Formula  Space group  System  Theory  Remark  Magnetization M [μB per atom]  expt.
CdCuF4  I4/mcm  -  PBEsol+U  -  0.17  -
MnCoB2  Pmc21  -  DFT (r2SCAN)  -  0.55  Co0.5Mn0.5B (alloy, Pnma): saturation moment per atom = 0.4245 μB (VSM)
rutile VO2  P42/mnm  (001) surface, 7.0 Å film  DFT-PBE  -  0.20  -
Fe-Co compound Fe2Co5  C2/m  (100) facet, t_film = 11.8 Å  DFT-PBE  -  1.97  -
Ti-Fe-Co compound Ti2FeCo  P4/mmm  -  DFT-PBEsol  -  0.20  -
Li2VAlO4 (lithium vanadium aluminum oxide)  Pmmn  -  HSE06+D3(BJ)  -  0.25  -
Fe-Co-Pt compound FeCo2Pt  C2/m  (010) facet, t_film = 7.7 Å  DFT (r2SCAN)  -  1.75  -
VS2 (vanadium sulfide)  P63/mmc  -  PBE+D3(BJ)  -  0.25  -
TiCrCl6  C2  -  rev-vdW-DF2  -  0.50  -
Co  -  (001)-oriented slab, thickness of about 12 Å, with substitution of the outermost Co by Fe  PW91  -  1.94  -
Ni-Mn-Ga compound Ni2MnGa  I4/mmm  -  DFT (r2SCAN)  -  1.10  Ni2MnGa (Fm-3m): saturation moment per atom = 1 μB (bulk samples)
TaMoO4 (tantalum molybdenum oxide)  P21/c  -  DFT-PBE  -  0.49  -
α-Gd  -  -  DFT-PBE  -  7.68  saturation moment per atom = 7.55 μB (literature value for single crystal)
Fe2HfO4 (iron hafnium oxide)  Fd-3m  -  DFT (r2SCAN)  -  1.14  -
CoPt3Ni2  P4/mmm  -  DFT (r2SCAN)  -  0.81  -
Mn-Fe-Ni compound MnFeNi  I4mm  (110) facet, t_film = 3.5 Å  DFT-PBE  not the ground state  2.49  -
Fe3NiB2  Fmm2  -  DFT-PBE  -  1.00  -
Zr2VCoH6  Amm2  -  DFT-PBE  -  0.13  -
Fe-Pt-Ni compound Fe2PtNi9  P-3m1  -  PW91  -  0.96  -
MnNiCl2I2  Cm  -  DFT (LDA)  -  1.12  -
Co-Zn compound CoZn  P63/mmc  -  DFT-PBE  -  0.67  -
Pt-Fe compound PtFe  -  (110)-oriented slab, thickness t ≈ 8 Å  DFT (r2SCAN)  -  1.79  -
CoAl4  R-3m  -  DFT-PBE  -  0.12  -
PbMnCl2I2  P2/m  nanosheet, 2-layer stack  LDA (VWN)+U  -  0.83  -
Fe-Pt-Ni compound FePtNi  P3m1  (11-20) facet, t_film = 4.0 Å  DFT (LDA)  -  1.36  -
Co3Sn2S2 (cobalt tin sulfide)  R-3m  -  DFT-PBE  -  0.14  saturation moment per atom = 0.124 μB (shandite, single crystal)
Mn-Co compound MnCo  P4/mmm  -  DFT-PBE  -  0.44  -
GeNiSi  -  (110)-oriented slab, thickness of about 8 Å, with substitution of the outermost Si by Fe  DFT-PBE  -  0.51  -
CrTaO4 (chromium tantalum oxide)  Pmn21  -  r²SCAN+rVV10  -  0.50  -
Ni-Pt compound NiPt  R-3m  (11-20) facet, t_film = 9.4 Å  DFT-PBE  -  0.57  -
Co-Fe compound CoFe  Cmmm  (100) facet, t_film = 9.9 Å  DFT (r2SCAN)  -  2.38  -
CrFeSb2 (chromium iron antimonide)  P-3m1  -  DFT-PBEsol  -  0.64  -